{"compound": "AlSc5N6", "space_group": "C2/m", "method": "mBJ", "remark": "doubtful", "electron effective mass m* [m_0]": 0.38}
{"compound": "chalcopyrite SnCdP2", "system": "in the CdSnAs2 lattice", "method": "PET-OMat-S (machine-learned potential)", "G_VRH [GPa]": 25.32, "Hill Young's modulus E_H [GPa]": 58.11, "second-order elastic constant C11 [GPa]": 51.34, "second-order elastic constant C12 [GPa]": 14.33, "second-order elastic constant C13 [GPa]": 16.01, "second-order elastic constant C33 [GPa]": 51.82}
{"compound": "SnAuCuPd", "space_group": "Pmm2", "system": "-2.4% (100) biaxial strain", "method": "PBE", "DOS near E_F (about ±0.2 eV) [states/eV per atom]": 0.357, "E(ε) − E(0) [meV per atom]": 9.621, "average of the two in-plane principal stresses (tension taken as positive) [GPa]": -4.126}
{"compound": "MgPbSSe", "space_group": "P-6m2", "method": "PBE+D3(BJ)", "electron effective mass m* [m_0]": 0.39}
{"compound": "Si9C", "space_group": "Cm", "method": "PBE", "volume [Å^3/atom]": 18.3}
{"compound": "face-centered tetragonal In", "method": "PBEsol", "remark": "doubtful: the cell's symmetry or starting geometry may have kept it from a lower structure", "second-order elastic constant C11 [GPa]": 53.34, "second-order elastic constant C12 [GPa]": 38.74, "second-order elastic constant C13 [GPa]": 42.43, "second-order elastic constant C33 [GPa]": 48.97, "second-order elastic constant C44 [GPa]": 12.02, "experimental value": "C11 44.5 GPa (single crystal, 293 K), C12 40 GPa (single crystal), C13 40.5 GPa (single crystal, 293 K), C33 44.9 GPa (tetragonal, single crystal), C44 6.52 GPa (tetragonal, single crystal)"}
{"compound": "GaSBr", "space_group": "Pmmn", "system": "-3.6% uniaxial strain along [010]", "method": "SevenNet-0+D3(BJ) (machine-learned potential)", "E(ε) − E(0) [meV per atom]": 4.791, "uniaxial stress σ (positive in tension) [GPa]": -1.791}
{"compound": "Bi6Se2Te7", "space_group": "C2/m", "method": "r2SCAN+D3(BJ)", "electron effective mass m* [m_0]": 0.14}
{"compound": "Ru3CoSi4", "space_group": "Pm", "system": "in the CoNi3Si4 lattice", "method": "LDA", "calculated VBM–CBM gap [eV]": 0.00}
{"compound": "Pb2SSe", "space_group": "R-3m", "system": "+4.5% (0001) biaxial strain", "method": "PBE", "volume [Å^3/atom]": 29.7}
{"compound": "Pb3Ca", "space_group": "Pm-3m", "method": "SevenNet-0 (machine-learned potential)", "heat of formation [eV per atom]": -0.33}
{"compound": "La2PbSnO6", "space_group": "P4/mmm", "method": "vdW-DF-C09", "volume [Å^3/atom]": 15.6}
{"compound": "MoWSi4", "space_group": "C2/m", "method": "LDA", "DOS near E_F (about ±0.2 eV) [states/eV per atom]": 0.092}
{"compound": "SbNiS3", "space_group": "C2/m", "system": "under an applied pressure of 1.5 GPa", "method": "r2SCAN+rVV10", "volume [Å^3/atom]": 18.8}
{"compound": "Cr2Ti2CaO9", "space_group": "Pmmn", "method": "PBE+U", "volume [Å^3/atom]": 12.8}
{"compound": "MgGeNAs", "space_group": "P3m1", "method": "HSE06", "calculated VBM–CBM gap [eV]": 1.64}
{"compound": "Al3InP4", "space_group": "P-43m", "system": "-0.5% biaxial strain in the (001) plane", "method": "GFN1-xTB (tight binding)", "E(ε) − E(0) [meV per atom]": 0.320, "average of the two in-plane principal stresses (tension taken as positive) [GPa]": -0.458}
{"compound": "SrVAs2", "space_group": "I4/mmm", "method": "optB88-vdW", "remark": "doubtful: it includes the strain energy of another functional's geometry", "heat of formation [eV per atom]": -0.72}
{"compound": "PtRu", "space_group": "R-3m", "system": "ε_biax = +1% in the (0001) plane, all other strains zero", "method": "r²SCAN", "frequency of the lowest Γ-point optical mode (negative values denote imaginary frequencies) [cm-1]": 114.3}
{"compound": "rhombohedral LaGaO3", "system": "+2.4% (0001) biaxial strain", "method": "PW91", "calculated lowest direct band-gap energy E_dir [eV]": 2.845, "experimental value": "unstrained LaGaO3 (Pnma): band gap 4.4 eV"}
{"compound": "AlIn2YO6", "space_group": "R3", "system": "uniaxial strain ε = +1.6% along [0001]", "method": "AM05", "hole conductivity effective mass (directional harmonic mean) [m_0]": 2.278, "E(ε) − E(0) [meV per atom]": 1.623, "uniaxial stress σ (positive in tension) [GPa]": 2.959}
{"compound": "MoWN2", "space_group": "Imm2", "system": "[010] axis strained by +2.4%, remaining dimensions unchanged", "method": "PBE", "mean distance to the closest neighbouring atom [Å]": 2.198, "shortest center-to-vertex distance in the N coordination polyhedron [Å]": 2.179, "d_max from N to its first coordination shell [Å]": 2.276}
{"compound": "SnSi3O8", "space_group": "C2/m", "method": "HSEsol", "calculated lowest direct band-gap energy E_dir [eV]": 4.903}
{"compound": "MoSSe", "space_group": "P-6m2", "system": "+2% uniaxial strain along [11-20]", "method": "LDA", "hole conductivity effective mass (directional harmonic mean) [m_0]": 0.767}